DFT results

## KGd3O2NI3 (space group Fmmm)
r²SCAN+rVV10 results
average volume per atom: 26.5 Å³ per atom

## calcium ferrite-type SrSc₂O₄
r²SCAN results
average volume per atom: 12.5 Å³ per atom

## Ni2PdGa3 (space group Cmmm)
r²SCAN results
average volume per atom: 15.0 Å³ per atom

## merenskyite (PdTe₂)
r²SCAN+D4 results
average volume per atom: 24.6 Å³ per atom
expt.: volume 23.90 Å³/atom (113 K, diffraction)

## Mg3ZnBeTe5 (space group P1)
r²SCAN+rVV10 results
average volume per atom: 29.9 Å³ per atom

## Ba2MnO3 (space group Pnma)
r²SCAN+U results
average volume per atom: 17.7 Å³ per atom
expt.: Ba2MnO3 (Cc): volume 17.88 Å³/atom (diffraction)

## Be11 Ca1 Se12 (space group P-31m, No. 162)
r²SCANh results
average volume per atom: 16.3 Å³ per atom

## As1 Ge18 N23 (space group Pm, No. 6)
HSE results
average volume per atom: 12.5 Å³ per atom

## Al2 O7 Si2 (space group C2/m, No. 12)
HSE results
average volume per atom: 9.7 Å³ per atom

## As1 S2 Tl1 (space group R-3, No. 148)
HSE results
average volume per atom: 30.9 Å³ per atom
expt.: As1 S2 Tl1 (P21/c): volume 25.86 Å³/atom (diffraction)

## Rh2 Se1 (space group Fm-3m, No. 225)
r²SCAN results
average volume per atom: 15.9 Å³ per atom

## CaSnAs (space group P4/nmm)
r²SCAN+rVV10 results
average volume per atom: 26.7 Å³ per atom

## Ce1 Ge1 O4 (space group I4₁/amd, No. 141)
r²SCAN results
average volume per atom: 13.6 Å³ per atom

## MgSe (space group Cmc21)
r²SCAN results
average volume per atom: 24.2 Å³ per atom

## Li2 Na2 O6 Te1 Zn1 (space group C2/m, No. 12)
r²SCAN results
average volume per atom: 10.3 Å³ per atom

## Ac5 Si4 (space group P6/mmm, No. 191)
r²SCAN results
average volume per atom: 30.5 Å³ per atom